## NbMnB₃ (Cmcm, orthorhombic)
r²SCAN results
calculated band gap: 0.00 eV

## LaIn₂Br₅ (Pnma, orthorhombic)
r²SCAN results
density: 4.82 g/cm³
energy above competing phases: -7 meV/atom
cohesive energy: 3.46 eV/atom

## SrRh₂ (Fd3̄m, cubic)
r²SCAN results
largest atomic moment: 0.29 μB
magnetisation: 0.11 T
size of the spin polarisation at Fermi level: 34 %
lead of parallel spins over the best other order: 9 meV per magnetic atom

## monoclinic aluminum orthoniobate (C2/m, monoclinic)
r²SCAN, quasi-harmonic to first order results
mean linear thermal expansion at 300 K by r2SCAN: 3.5 10⁻⁶/K
mean linear thermal expansion from 300 to 1000 K by r2SCAN: 4.9 10⁻⁶/K
mean Grüneisen parameter at 300 K by r2SCAN: 0.79
thermal pressure coefficient at 300 K by r2SCAN: 1.95 MPa/K

## Pb₃CdSe₄ (Pm3̄m, cubic)
HSE results
calculated band gap: 0.00 eV

## Fe5Ga2Si (I4/mmm)
PBEsol+DMFT at 600 K with a fixed double counting results
magnetic ions' share of the states at the poorer edge of the gap by DMFT, taken as 0 if there is no gap or a wide band sets it: 0.00 %

## montroydite (HgO) (Pnma)
AFQMC on cohesion (with the RPA's size correction) results
cohesive energy by AFQMC: 2.07 eV per atom
share of the cohesive energy that comes from correlation: 87.2 %
experimental value: cohesive energy = 401.32 kJ/mol (298 K)

## K2PtAs2 (Cmcm)
r²SCANh results
calculated band gap: 1.07 eV

## MgSnP₂ (I4̄2d, tetragonal)
r²SCAN+rVV10 results
density: 3.43 g/cm³
energy above competing phases: -4 meV/atom
cohesive energy: 3.50 eV/atom

## RbYMnWO₆ (P2₁, monoclinic)
r²SCAN results
formation energy: -2.67 eV per atom

## inverse spinel dizinc stannate (Imma, orthorhombic)
r²SCAN results
bulk modulus: 163 GPa
experimental value: Zn2SnO4 (inverse cubic spinel, Fd-3m): bulk modulus = 150 GPa (300 K, high-pressure synchrotron powder XRD)

## SrMg₂Ga₂N₄ (100) surface (C2/m, monoclinic)
r²SCAN results
surface energy: 1.17 J/m²

## Sc₆SbSe₄ (001) surface (Cmcm, orthorhombic)
r²SCAN results
work function: 2.51 eV

## Cu₅FeO₈ (F4̄3m, cubic)
r²SCAN+U+rVV10 results
net magnetic moment: 0.21 μB per atom

## Mg2NbN3 (C2/m)
r²SCAN results
formation energy: -1.22 eV per atom

## K2NiF4-type dicalcium germanate
AFQMC on cohesion (against r²SCAN) results
correction by AFQMC to the cohesive energy: -0.11 eV per atom